Simulation summary

- AuAlTe2 [I4/mcm], on the lattice of AuGaTe2: LDA D(E) averaged from about 0.4 eV below to about 0.4 eV above EF 0.472 states/eV per atom
- Ge2Si [I-4m2], -2% isotropic strain within the (110) plane: GFN1-xTB (tight binding) (remark: doubtful: the gap is so narrow that the bands may be crossed or inverted) calculated direct gap Eg,dir 0.248 eV
- beta-SnSe: r2SCAN+rVV10 lowest ω_opt(Γ) (< 0 if imaginary) -63.14 cm-1
- cubic perovskite CsSnCl3: optB88-vdW mean atomic volume 35 Å³ per atom [lab value: volume 33.35 Å³/atom (diffraction)]
- CdHgS2 [P3m1], -3.6% isotropic strain within the (10-10) plane: PBEsol mean atomic volume 24 Å³ per atom
- HfZrO4 [I-4m2]: PBEsol (remark: without LO-TO splitting) highest optical phonon frequency at Γ 638 cm-1
- NbSiC2 [P3m1]: PBEsol formation energy 0.0 eV/atom
- Mg3SnSi2N6 [P31m], -1% biaxial strain in the (11-20) plane: PET-OMAD-S (machine-learned potential) energy difference ΔE with respect to the unstrained lattice 2.030 meV atom⁻¹, direction-averaged in-plane stress σip (positive for tension) -2.767 GPa
- ZrTiSiGe [Pmm2]: optB86b-vdW D(E) averaged from about 0.2 eV below to about 0.2 eV above EF 0.404 states/eV per atom
- BaPdNiAs2 [I-4m2]: MACE-MPA-0 (machine-learned potential) formation energy -0.7 eV/atom
- Hf4CN3 [R-3m]: PBE mean atomic volume 12 Å³ per atom
- Fe2CoAu [P4/mmm], -3% biaxial strain in the (110) plane: PBE D(E) averaged from about 0.2 eV below to about 0.2 eV above EF 0.892 states/eV per atom, average vF 2.897 10⁵ m/s, spin polarisation near the Fermi level -65.23 %, maximum atom-resolved spin moment 2.666 μB, energy difference ΔE with respect to the unstrained lattice 26.82 meV atom⁻¹, direction-averaged in-plane stress σip (positive for tension) -11.49 GPa
- PbGe [F-43m]: rev-vdW-DF2 mean atomic volume 34 Å³ per atom
- wurtzite ZnO [P63mc], +1% uniaxial strain along [1-100]: HSE06@PBE calculated direct gap Eg,dir 2.661 eV [lab value: unstrained ZnO (P63mc): band gap 3.37 eV (300 K)]
- NbP [I41md]: CHGNet 0.3.0 (machine-learned potential) mean atomic volume 16 Å³ per atom
- α-SnO [P4/nmm], uniaxial strain ∥ [001]: +0.8%: PBE+D3(BJ) lowest ω_opt(Γ) (< 0 if imaginary) 110.7 cm-1
- HfS2, freestanding sheet: PET-OMat-S+D3(BJ) (machine-learned potential) (remark: without LO-TO splitting) highest optical phonon frequency at Γ 320 cm-1
- InGaAl2O6 [R3], uniaxial strain ∥ [11-20]: +1.5%: PBEsol mean atomic volume 10 Å³ per atom
- SrCaTa2O6 [I-42m]: PBE formation energy -2.8 eV/atom
- WMo2N3 [Cmc21], at p = 7.5 GPa: r²SCAN mean atomic volume 10 Å³ per atom
- Ge: r2SCAN+rVV10 calculated E_gap 0.4 eV
- PbSrHf2O6 [I-42m]: revPBE (remark: doubtful: it includes the strain energy of another functional's geometry) formation energy -2.9 eV/atom
- Tm2FeGa6Bi2 [P4/mmm]: PBE formation energy -0.3 eV/atom
- NaFeO2 [C2/m], +2% biaxial strain in the (001) plane, other dimensions held: r²SCAN total magnetic moment per atom 0.0 μ_B/atom [lab value: unstrained NaFeO2 (R-3m): saturation moment per atom 1.25 μB (in a saturating field, pulsed-field magnetization to 25 T)]